Calculated properties

[rigid-ion Morse (force field)] tetragonal CaTiO₃ perovskite: volume = 11 Å³ per atom [measured: volume = 11.76 Å³/atom (298 K, diffraction)]
[WC] Si₂GeO₆ (C222) (remark: doubtful: it includes the strain energy of another functional's geometry): energy of mixing from SiO2 and GeO2 in the P6222 structure = 3.964 meV/atom